Formula	Symmetry	Method	Remark	Theoretical E_gap [eV]	observed
CoSbS	P213	DD-r2SCANH with spin-orbit coupling	-	1.0	CoSbS (Pbca): band gap 0.69 eV (polycrystal, Arrhenius slope of the intrinsic resistivity above 700 K)
Ge3AsP2	No. 12	HSE06	-	1.1	-
dysprosium gallium oxide (Dy3GaO6)	No. 36	HSE06	4f levels left out	5.3	-
MgSiAsP	No. 24	DD-r2SCANH with spin-orbit coupling	-	2.1	-
FeB-type zirconium monogermanide	-	r2SCAN+rVV10	-	0.0	band gap 0 eV (metallic, no gap)
MgBeSe2	I-42d	HSE06	-	3.7	-
scandium(III) sulfide (Sc2S3)	No. 70	r²SCAN	-	1.4	band gap 2.8 eV
cesium nitrate (CsNO3)	No. 59	HSE06	-	5.2	-
MoOF3	P21/c	HSEsol	-	3.1	-
SnGeSi2	I-42d	HSE06	-	1.0	-
CsYHgSe3	Cmcm	HSE06	-	2.3	band gap 2.54 eV (orthorhombic, single crystal, (001) face, measured on (001) crystal face)
β-lanthanum scandium borate	No. 155	HSE06	-	6.4	-